Task: estimate the r2SCAN+rVV10 result for NpSe2 (Immm).
Answer: ΔEf -1.63 eV atom⁻¹

Q: What does DFT-r2SCAN give for Al6Si4C7N2 (R-3m) (without spin polarization)?
A: The ΔEf is -0.45 eV atom⁻¹.

Q: What does DFT-r2SCAN give for MoBe4Si (F-43m)?
A: The ΔEf is -0.01 eV atom⁻¹.

Task: estimate the r2SCAN+rVV10 result for MgZnS2 (Pna2_1).
Answer: ΔEf -1.30 eV atom⁻¹

Q: What does DFT-PBE give for B19 TiPt (Pmma)?
A: The ΔEf is -0.93 eV atom⁻¹.

Task: estimate the r2SCAN+rVV10 result for LaTaN2S (P3m1).
Answer: ΔEf -1.56 eV atom⁻¹

Q: What does r2SCAN+rVV10 give for KAg2BS3 (P-1)?
A: The ΔEf is -0.57 eV atom⁻¹.

Q: What does DFT-r2SCAN give for Na4FeO3 (Pmmn)?
A: The ΔEf is -1.41 eV atom⁻¹.
In experiments on Na4FeO3 (Cc), the formation enthalpy is -1206 kJ/mol (298 K, acid solution calorimetry).